Computed values

crystal & space group & case & method & remark & result & measured \\
\hline
SrMn4Cu5Zn2 & P4/mbm, no. 127 & - & GGA-PBE & - & largest single-site spin moment (m_max) 3.410 μB & - \\
SnPbZrNbO6 & Imm2 & -1.5% uniaxial strain along [100] & GGA-PBEsol & - & calculated band gap 0.00 eV & - \\
CoPd2Si6 & Immm, no. 71 & under an applied pressure of 2.5 GPa & LAK & - & electronic DOS in a window of about ±0.2 eV centered on the Fermi energy 0.147 states/eV per atom & - \\
ordered In0.5Al0.5N & Pmn2_1, no. 31 & under an applied pressure of 4.5 GPa & GGA-PBE & - & longest In bond length in the first coordination shell 2.175 angstrom; volumetric strain -2.772 % & - \\
ordered Cd0.75Zn0.25S0.75Se0.25 & Pm, no. 6 & - & DFT-LDA & - & reciprocal of the direction-averaged inverse hole effective mass 0.331 m₀ & - \\
AgCu2AuSn2 & I4mm & at 3 GPa & GGA-PBEsol & - & calculated band gap 0.00 eV & - \\
WCo2 & Fd-3m, no. 227 & - & SevenNet-0 (machine-learned potential) & - & enthalpy of formation -0.10 eV/atom & - \\
Sn3PtSe8 & P-3m1, no. 164 & -2% biaxial strain parallel to (0001) & rev-vdW-DF2 & - & strain energy per atom 7.747 meV per atom; average in-plane normal stress (+ tensile, − compressive) -2.565 GPa & - \\
IrHf2NbO8 & Cmm2 & - & DFT-LDA & - & average volume per atom 11.6 Å^3/atom & - \\
Ba2TiRuO6 & P4/mmm & +1.5% biaxial strain in the (100) plane, other dimensions held & rSCAN & - & calculated band gap 0.00 eV & - \\
CeB6 & Pm-3m & +0.5% uniaxial strain along [111] & DFT-LDA & doubtful & electronic DOS in a window of about ±0.2 eV centered on the Fermi energy 0.769 states/eV per atom; spin polarisation of the electronic states near the Fermi level 61.45 % & - \\
Ta4WN5 & P-6m2, no. 187 & -2% strain applied along the [0001] axis & GGA-PBEsol & - & calculated band gap 0.00 eV & - \\
B2NP & R3m & - & GGA-PBE & - & reciprocal of the direction-averaged inverse hole effective mass 0.308 m₀; G_VRH 186.8 GPa; modulus of elasticity (Hill average) 433.4 GPa; C11 431.6 GPa; C12 95.88 GPa & - \\
Mg2SnSiO6 & R3 & +2.4% uniaxial strain along [0001] & rigid-ion Morse (force field) & - & average volume per atom 10.5 Å^3/atom & - \\
Li2In3Sn2Pb & Pmmm, no. 47 & (001) in-plane biaxial strain of +1.5%, no out-of-plane cell relaxation & GGA-PBE & - & calculated band gap 0.00 eV & - \\
Sb2CS & R3m, no. 160 & - & PET-MAD-S 1.6 (machine-learned potential) & - & average volume per atom 20.5 Å^3/atom & - \\
L12 TaIr3 & Pm-3m, no. 221 & - & GGA-PBE & without LO-TO splitting & ω_max(Γ) 170 cm⁻¹ & - \\
Hf2VCN2 & P3m1, no. 156 & - & PET-OMAD-S (machine-learned potential) & - & G_VRH 157.6 GPa; modulus of elasticity (Hill average) 390.6 GPa; C11 447.6 GPa; C12 138.6 GPa; C13 164.8 GPa; C33 412.9 GPa & - \\
TaSi2C3 & P3m1, no. 156 & - & PET-OMat-S (machine-learned potential) & - & average volume per atom 11.7 Å^3/atom & - \\
alpha-Si3N4 & P31c, no. 159 & +3% biaxial strain parallel to (0001) & GGA-PBE & - & average volume per atom 11.2 Å^3/atom & unstrained Si3N4 (P31c): volume 10.49 Å³/atom (diffraction) \\
RuMoCN & P6_3mc, no. 186 & - & DFT-LDA & - & average volume per atom 9.9 Å^3/atom & - \\
Pb3Hf2S7 & I4/mmm, no. 139 & - & GGA-PBEsol & - & enthalpy of formation -0.89 eV/atom & - \\
In4Al2P3Sb3 & Cm, no. 8 & +3% biaxial strain parallel to (001) & GGA-PBEsol & - & average volume per atom 29.0 Å^3/atom & - \\
Y6ScGaN8 & P2/m & - & PET-OMAD-S (machine-learned potential) & - & min. optical phonon freq. at Γ (imag. as negative) -61.40 cm⁻¹ & - \\